Simulation summary

Task: estimate the r2SCAN+rVV10 result for infinite-layer LaNiO<sub>2</sub>.
Answer: calculated band gap 0.0 eV

Task: estimate the PBE0 result for Cr2N [P-31m].
Answer: calculated band gap 0.0 eV
Measurements on it find a band gap of 0 eV (metallic, no gap).

Q: What does r2SCAN+D4 give for δ-TiH2 [Fm-3m]?
A: The mean atomic volume is 7 A^3/atom.
When TiH2 (Fm-3m) is measured, the volume is 7.25 Å³/atom (diffraction).

Q: What does G0W0@r2SCAN, plus r2SCAN's shift by spin-orbit coupling give for Na<sub>3</sub>Sn<sub>2</sub>ClF<sub>6</sub> [R-3c] (geometry: r2SCAN)?
A: The calculated smallest direct band-gap energy E<sub>g</sub>,dir is 5.95 eV.